First-principles data

When rock salt InAs (+1.6% (111) biaxial strain) is calculated with SCAN, the V/N is 23.1 Å³ per atom. When unstrained InAs (F-43m) is measured, the volume is 27.79 Å³/atom (diffraction).
We ran DFT (r2SCAN) on ordered Na0.5Li0.5Pd3 (C2/m) (+1% (001) biaxial strain) and found that its V/N is 15.1 Å³ per atom.
We ran DFT (PBEsol) on Ca3In2As4 (Pnnm) (-1.5% (010) biaxial strain) and found that its V/N is 24.6 Å³ per atom.
When TaSiC2 (Pm) (ε_[001] = -0.75%, uniaxial) is calculated with DFT (PBE), the V/N is 12.4 Å³ per atom.
When rock-salt VC (Fm-3m) (+2% biaxial strain in the (001) plane) is calculated with GFN1-xTB (tight binding), the V/N is 9.0 Å³ per atom. Experimentally, unstrained VC (Fm-3m) has a volume of 9.14 Å³/atom (diffraction).
We ran GFN1-xTB (tight binding) on In5GaN6 (Cm) (ε_[001] = +0.8%, uniaxial) and found that its V/N is 16.6 Å³ per atom.
We ran r2SCAN+D3(BJ) on ordered Hf0.5Ti0.5S2 (P3m1) and found that its V/N is 21.0 Å³ per atom.
We ran DFT (PBEsol) on Ir3NiSi8 (Pmmm) and found that its V/N is 14.7 Å³ per atom.
When ordered W0.25Mo0.75S1.5Se0.5 (Pm) (ε_[010] = +0.5%, uniaxial) is calculated with r2SCAN+D3(BJ), the V/N is 18.6 Å³ per atom.
When Hf2ZrTiS8 (I-4) is calculated with SevenNet-l3i5 (machine-learned potential), the V/N is 20.5 Å³ per atom.
We ran DFT (PBE) on PbTiO2S (Amm2) (under 8 GPa pressure) and found that its V/N is 15.0 Å³ per atom.
When W6C5 (C2/m) is calculated with DFT (PBE), the V/N is 11.0 Å³ per atom.
When NaBr2Cl (P4/mmm) is calculated with PET-MAD-S 1.6 (machine-learned potential), the V/N is 32.7 Å³ per atom.
We ran DFT (PBE) on MnNiGeSn (F-43m) and found that its V/N is 16.8 Å³ per atom.
When K5CuSe3 (P-62m) (+1.5% (0001) biaxial strain) is calculated with PET-OMat-S (machine-learned potential), the V/N is 37.5 Å³ per atom.
When GePdO2 (P4/mmm) is calculated with DFT (PBE), the V/N is 12.9 Å³ per atom.